We ran r2SCAN on Li2ZnGeSe4 (Pc, no. 7) and found that its electron effective mass perpendicular to the bc plane is 0.60 m_e, its electron effective mass along c is 0.62 m_e and its electron effective mass along b is 3.8 m_e.
When NpAl3 (Pm-3m) is calculated with r2SCAN, the mean Bader basin volume V_Bader of Np is 23.1 Å³ and the mean Bader basin volume V_Bader of Al is 18.2 Å³.
We ran r2SCAN on CoPt6Cu (Fm-3m, no. 225) and found that its total magnetic moment per atom is 0.37 μ_B/atom. Experimentally, CoPt6Cu (alloy, Pm-3m) has a saturation moment per atom of 0.35 μB (5 K, SQUID magnetization at 5 T).
When CaPdPt2 (R-3m, no. 166) is calculated with r2SCAN, the worst-axis ρ0λ is 51.4 ×10⁻¹⁶ Ω m².
We ran r2SCAN on HfTaCN (R3m, no. 160) and found that its volume-specific absorption cross-section σ_abs/V of a small sphere in H₂O (400–700 nm) is 38 μm²/μm³ and its volume-specific absorption cross-section σ_abs/V of a small sphere in H₂O (700–1350 nm) is 3.1 μm²/μm³.
We ran r2SCAN on Zr3SbN (Cmcm, no. 63) and found that its bare Drude plasma energy is 2.83 eV, its smallest eigenvalue of the unscreened plasma frequency tensor is 2.16 eV, its first (lowest) plasmon energy is 17.67 eV, its plasmonic quality factor −ε1/ε2 at 633 nm is 0.14, its solar absorptance of an opaque sample is 45 % and its visible light transmittance of a 10 nm film is 28 %.
We ran r²SCAN+rVV10 on vacancy-ordered double perovskite rubidium hexaiodotellurate(IV) (P4/mnc, no. 128) and found that its in-plane (ab) electron effective mass is 0.55 m_e and its electron effective mass along c is 0.44 m_e.
When MoNiAs2 (P6_3/mmc, no. 194) is calculated with r2SCAN, the elastic stiffness constant C11 is 254 GPa, the elastic stiffness constant C12 is 112 GPa, the elastic stiffness constant C13 is 125 GPa, the elastic stiffness constant C33 is 294 GPa and the elastic stiffness constant C44 is 128 GPa.
When C8H5N4NaO4 (P-1, no. 2) is calculated with r²SCAN+rVV10, the mean Bader basin volume V_Bader of Na is 8.4 Å³, the mean Bader basin volume V_Bader of C is 8.1 Å³, the mean Bader basin volume V_Bader of O is 19.3 Å³, the mean Bader basin volume V_Bader of N is 19.9 Å³ and the mean Bader basin volume V_Bader of H is 2.3 Å³.
We ran r2SCAN on SrMgNi4 (F-43m, no. 216) and found that its bare Drude plasma energy is 3.10 eV, its first (lowest) plasmon energy is 8.90 eV, its plasmonic quality factor −ε1/ε2 at 633 nm is 0.47, its solar absorptance of an opaque sample is 38 %, its visible light transmittance of a 10 nm film is 31 % and its average interband contribution to Im(ε) in the 800–2500 nm range is 44.
When Na3GaSe3 (P2_1/c, no. 14) is calculated with r²SCAN + SOC, the spin splitting ΔEVB is 0.00 meV, the valence-band spin-splitting coefficient α is 0.00 eV Å, the conduction-band spin splitting is 0.00 meV and the conduction-band spin-splitting coefficient α is 0.00 eV Å.
When Ca2MgRh4As3 (P-4m2, no. 115) is calculated with r2SCAN, the E_f is -0.84 eV/atom.
When ErCu4Cd (F-43m, no. 216) is calculated with r2SCAN (remark: metallic, and in good metals electrons carry most of the heat), the bulk-to-shear modulus ratio is 2.11, the longitudinal sound velocity is 4.42 km s⁻¹, the shear-wave speed cs is 2.38 km s⁻¹, the average acoustic velocity is 2.66 km s⁻¹, the θ_Debye is 321 K and the κ_min is 0.84 W m-1 K-1.
We ran r2SCAN on Mg3ZrPt4 (Pmma, no. 51) and found that its 4d orbital population per Zr atom (occupied states) is 3.1, its zirconium 4d band centre (filled states only, Fermi level at zero) is -3.40 eV, its 5d orbital population per Pt atom (occupied states) is 9.2 and its platinum 5d band centre (filled states only, Fermi level at zero) is -3.64 eV.
When ScMnRh2 (Fm-3m) is calculated with r2SCAN, the E_f is -0.78 eV/atom.
We ran r2SCAN on SrIrF6 (R-3) and found that its VB effective density of states at 300 K is 1.9e+21 per cm³, its ΔE to next VB (same spin) is 0.00 eV and its splitting between the highest spin-up and highest spin-down valence states is 0.30 eV.
We ran r²SCAN+rVV10 on La3PtTe2 (I4/mmm, no. 139) and found that its volume magnetization μ0M is 0.012 T and its spin polarization P at the Fermi energy is 6 %.
We ran r2SCAN on CoInTaS3 (P21/m) and found that its volume magnetization μ0M is 0.12 T and its spin polarization P at the Fermi energy is -32 %.
When LaPd2F8 (C2/m, no. 12) is calculated with r2SCAN, the ⟨q_Bader⟩(La) is 2.43 e, the ⟨q_Bader⟩(Pd) is 1.39 e and the ⟨q_Bader⟩(F) is -0.65 e.
When BaAsF5 (P-1) is calculated with r2SCAN, the As quadrupolar coupling constant CQ (absolute value) is 175 MHz and the As NQR frequency ν_NQR (highest line) is 88.0 MHz.
We ran r²SCAN+rVV10 on CsKVS3 (C2/m, no. 12) and found that its minimum vanadium–sulfur bond distance d_min is 2.14 Å, its minimum potassium–sulfur bond distance d_min is 3.17 Å and its minimum cesium–sulfur bond distance d_min is 3.44 Å.
We ran r²SCAN+U on Lu2Mn2O7 (Fd-3m) and found that its ⟨q_Bader⟩(Lu) is 2.23 e, its ⟨q_Bader⟩(Mn) is 2.04 e and its ⟨q_Bader⟩(O) is -1.22 e.
When La2In8Al (P4/mmm, no. 123) is calculated with r2SCAN, the worst-axis ρ0λ is 16.9 ×10⁻¹⁶ Ω m².
When CuAgSb (F-43m, no. 216) is calculated with r2SCAN, the Cu-3d N(EF) per eV per Cu atom is 0.11, the Ag-4d N(EF) per eV per Ag atom is 0.084, the Sb-5s N(EF) per eV per Sb atom is 0.024 and the Sb-5p N(EF) per eV per Sb atom is 0.63.